Calculated properties

indium aluminum nitride In4AlN5 in R-3m by MACE-MPA-0 (machine-learned potential) (remark: without LO-TO splitting) => ω_max(Γ) 584 1/cm
rocksalt PbTe in Fm-3m, [111] axis strained uniaxially by +0.75% by GGA-PBE (remark: without LO-TO splitting) => ω_max(Γ) 25 1/cm [observed: unstrained PbTe (Fm-3m): highest zone-centre phonon 31.7 cm⁻¹ (a transverse optical mode, at 300 K)]